Simulation summary

- Kr (Fm-3m), at 6 GPa: DFT (LDA) average volume per atom 27.7 Å^3/atom
- HfSn2SiO8 (Pmmn, orthorhombic): DFT-r2SCAN average volume per atom 11.0 Å^3/atom
- Na4TeO5 (I4): DFT-PBEsol average volume per atom 12.9 Å^3/atom [measured: Na4TeO5 (P-1): volume 11.88 Å³/atom (diffraction)]
- Bi3O4Br (P4/mmm, tetragonal): LAK average volume per atom 19.0 Å^3/atom [measured: Bi3O4Br (Pnna): volume 19.23 Å³/atom (diffraction)]
- SrSnOSe2 (P212121): DFT-r2SCAN average volume per atom 27.3 Å^3/atom
- LiCrTe2 (P-3m1, trigonal), spins parallel: DFT (LDA) average volume per atom 21.7 Å^3/atom
- PbSi4 (Imm2): DFT-PBEsol average volume per atom 23.2 Å^3/atom
- Ti2RuNiBi2 (I-42d): MACE-MPA-0 (machine-learned potential) average volume per atom 19.7 Å^3/atom
- CuInSnTeSe3 (P1), -2.4% uniaxial strain along [010]: DFT-PBEsol average volume per atom 27.0 Å^3/atom
- TiTa3Co8 (P3m1): DFT-PBEsol average volume per atom 12.1 Å^3/atom
- Li2InGaSe2Te2 (P1, triclinic): PET-OMAD-S (machine-learned potential) average volume per atom 27.3 Å^3/atom
- TaTi3Si4C8 (R3m, rhombohedral): DFT-PBEsol average volume per atom 11.7 Å^3/atom
- Ti3GaC (Pm-3m): DFT-PBEsol average volume per atom 14.0 Å^3/atom
- La2Pt4GaAl3 (P-4m2): DFT-HSE06 average volume per atom 19.4 Å^3/atom
- Ni12AlP3 (P4/mmm, tetragonal): MACE-MPA-0 (machine-learned potential) average volume per atom 10.9 Å^3/atom
- SrPbW2O8 (I-4): DFT-HSE06 average volume per atom 15.1 Å^3/atom